Simulation summary

BEEF-vdW predicts that Ir3NiGa2 [P-3m1, no. 164] has an average volume per atom of 13.9 Å³ per atom.

r²SCAN+D4 gives LuAuSi [P-6m2] an electronic density of states near the Fermi level (within about 0.2 eV) of 0.215 states/eV per atom.

TASK gives COSe [R3m, no. 160] (+4.5% equibiaxial strain in (10-10), other strain components zero) a theoretical band-gap energy of 5.45 eV.

evGW0@r²SCAN predicts that CaGe4O9 [C2, no. 5] (+1% isotropic strain within the (010) plane) has a theoretical min. direct gap of 5.957 eV.

HSE06 gives Mg3Zn3S5Se [P1, no. 1] (remark: doubtful: it includes the strain energy of another functional's geometry) an E_form of -1.22 eV/atom.

mBJ gives B2AsP [P-4m2] a hole effective mass (harmonic mean over directions) of 0.308 m0.

PBEsol predicts that LaCoIr [Imma, no. 74] has an average volume per atom of 17.0 Å³ per atom.

vdW-DF-cx predicts that CdBi2S4 [R-3m, no. 166] (remark: doubtful: it includes the strain energy of another functional's geometry) has an E_form of -0.53 eV/atom.

HSE06 predicts that Mn5Al6 [Immm] has a magnetic moment of 1.66 μB/atom.

BEEF-vdW gives Nb6FeRh [Pm-3, no. 200] an average volume per atom of 16.8 Å³ per atom.

r²SCAN+D3(BJ) predicts that Hf2PtSe4Te2 [Cm] has a theoretical min. direct gap of 0.751 eV.

PET-OMat-S (machine-learned potential) gives LiAg2SbSe4 [P-42m, no. 111] an E_form of -0.25 eV/atom.

r²SCAN gives ErAuZn4 [F-43m, no. 216] a magnetic moment of 0.48 μB/atom.

BLYP gives L12 Ti3Au an electronic density of states near the Fermi level (within about 0.2 eV) of 1.788 states/eV per atom and an average Fermi velocity of 1.696 10⁵ m/s.

r²SCAN gives CrHfF6 [I4/mmm, no. 139] (collinear AFM, moments changing sign from one (110) plane to the next) an average volume per atom of 17.1 Å³ per atom.

In experiments on C3H6MoN2O6 (P21/m), the volume is 10.82 Å³/atom (173 K, diffraction). r²SCAN+rVV10 gives C3H6MoN2O6 [P2_1/m, no. 11] an average volume per atom of 10.3 Å³ per atom.

HSE06 gives MgAl2P2 [P6_3/mmc, no. 194] (remark: doubtful: it includes the strain energy of another functional's geometry) an E_form of -0.55 eV/atom.

mBJ gives NaBiW2Se8 [C2/m, no. 12] a theoretical band-gap energy of 0.33 eV.

r²SCAN predicts that FeCoMn [Pnma, no. 62] has an electronic density of states near the Fermi level (within about 0.4 eV) of 1.164 states/eV per atom.

PET-OMat-S (machine-learned potential) predicts that Gd2Ni8PbGe [Immm, no. 71] has a shear modulus (VRH average) of 51.53 GPa, a polycrystalline Young's modulus (Hill) of 135.9 GPa, a ν_H of 0.319, an isotropic aggregate V_P of 4.465 km s⁻¹, a polycrystalline shear wave velocity of 2.302 km s⁻¹ and a Debye temperature from elastic constants of 310.2 K.

rev-vdW-DF2 predicts that Mo2SSe3 [Pmm2] has an energy relative to the P21/m ordering of 0.577 meV/atom.

r²SCAN predicts that Sr2Au6Ge [Fm-3m, no. 225] has an E_form of -0.53 eV/atom.

HSE06+D3(BJ) predicts that C2H6Br5SeTa [Cmc2_1, no. 36] (at a pressure of 1 GPa) has an average volume per atom of 17.9 Å³ per atom.

HSEsol predicts that SrCa3Cu4 [P3m1, no. 156] (uniaxially strained by -1% along [1-100]) has a theoretical band-gap energy of 0.00 eV.

LDA predicts that BaHgZn2 [R3m] (remark: doubtful: it includes the strain energy of another functional's geometry) has an E_form of -0.23 eV/atom.

SevenNet-l3i5 (machine-learned potential) predicts that RhMn [Pm-3m, no. 221] has an incompressibility of 189 GPa.

SCAN gives BaCaRuInO6 [F-43m, no. 216] (remark: not the ground state) a m_e* of 1.62 m0.

MS-B86bl predicts that ZrCoNi2Al4 [P4/mmm, no. 123] has an average volume per atom of 13.7 Å³ per atom.

PBEsol gives Li3BiO4 [I-42m, no. 121] a density of 5.109 g/cm3, an average nearest-neighbor distance of 1.972 Å, a lattice parameter along the a axis of 4.577 Å, a unit-cell parameter c of 9.118 Å and a mean bond length between the Bi site and its 4 nearest neighbours of 2.016 Å.

In experiments on unstrained ZnO (P63mc), the band gap is 3.44 eV (0 K, direct). r²SCANh predicts that B4 ZnO (+2.4% equibiaxial strain in (10-10), other strain components zero) has a theoretical min. direct gap of 1.966 eV.

PBEsol predicts that Nb5Zn [P4/mmm] has an average volume per atom of 17.1 Å³ per atom.

HSE06 gives BaSc2Se4O12 [P-1, no. 2] a theoretical min. direct gap of 5.732 eV.